Simulation summary

[GGA-PBE] AlCu2InO4 (P-3m1), (11-20) surface, 6.2 Å film: surface energy per unit area = 0.57 J/m²
[r²SCAN] In2AsP (P-4m2, #115): volume = 27.1 Å³/atom
[HSEsol] AlSc3N4 (C2/m, #12): calculated minimum direct band gap = 2.394 eV
[GLLB-SC] PtSnS2Se2 (Pm, #6): hole effective mass m_h* harmonically averaged over directions = 0.330 mₑ
[SevenNet-l3i5 (machine-learned potential)] PdCoGe2 (P21, #4) (remark: without LO-TO splitting): top zone-centre optical mode = 257 cm-1
[LDA] monoclinic GaTe (C2/m), sheet, 2 layers: E_vac − E_CBM = 3.77 eV
[r²SCAN] AlGaP2 (P-4m2, #115), neutral P interstitial, 32-atom supercell, referenced to the pure elements (remark: doubtful: it includes the strain energy of another functional's geometry): ΔE_f = 3.77 eV
[GGA-PBE] ZnHg2S2Se (P1) (remark: doubtful: so small a gap may close between the k-points): calculated band-gap energy = 0.04 eV
[GGA-PBEsol] Al4GaP3As2 (Cm): volume = 21.4 Å³/atom
[GFN1-xTB (tight binding)] Mo2WNbS8 (P1, #1): DOS within ~0.4 eV of E_F = 0.321 states/eV per atom
[GGA-PBEsol] TiGeSi, slab cut parallel to the (010) plane, thickness t ≈ 9 Å (ordered-cell indices), V substitution at the outermost Ge sites: magnetization M = 0.23 Bohr magnetons per atom
[r2SCAN+D3(BJ)] Pt2HfSe3S2Te (Cm, #8): Se–neighbour distance averaged over the 3 closest atoms = 2.540 Å, S–neighbour distance averaged over the 3 closest atoms = 2.462 Å
[GGA-PBEsol] In3PAs2 (100) (Imm2, #44), t_film = 6.4 Å: calculated minimum direct band gap = 0.851 eV [experiment: bulk In3PAs2 (alloy, F-43m): band gap = 0.7 eV (0 K, transmission edge and photoluminescence)]
[PBE+D3(BJ)] ZrTe2 (P-3m1, #164), neutral Te interstitial, 27-atom host supercell: max. displacement of host atoms = 0.305 Å
[r²SCAN] Rh3Th (Pm-3m, #221): a-axis lattice constant = 4.103 Å [experiment: a = 4.148 Å (L1_2)]
[GGA-PBEsol] CoNiSi4 (P4/mmm), (101) surface, 6.2 Å film: surface energy per unit area = 1.49 J/m²
[r²SCAN] chalcopyrite GaLiSe2: formation enthalpy = -1.07 eV/atom
[PBE+D3] HgCd2SSe2 (100) (Imm2, #44), t_film = 8.5 Å: ionization potential = 5.66 eV
[GGA-PBEsol] TiSiN2O (Cc, #9): calculated band-gap energy = 2.49 eV
[LDA] AgCu3Mg2 (R-3m, #166): a-axis lattice constant = 4.876 Å, unit-cell edge length c = 12.72 Å
[GGA-PBEsol] cubic SrSi2 (001), t_film = 8.1 Å: work function φ = 3.63 eV
[r²SCAN] CrReO4 (P-43m): largest on-site spin moment = 3.237 μ_B [experiment: CrReO4 (C2/m): ordered moment = 1.91 μB (for Cr, 2 K, neutron powder diffraction)]
[GGA-PBEsol] In2Al3As5 (R3m), (11-20) surface, 8.3 Å film: average nearest-neighbor distance = 2.493 Å, film thickness measured between the outermost atomic centers = 7.172 Å, shortest interatomic distance = 2.430 Å
[LDA] TlScS2 (11-20) (P63/mmc, #194), t_film = 9.3 Å: calculated band-gap energy = 1.30 eV [experiment: bulk TlScS2 (P63/mmc): band gap = 1.51 eV (optical)]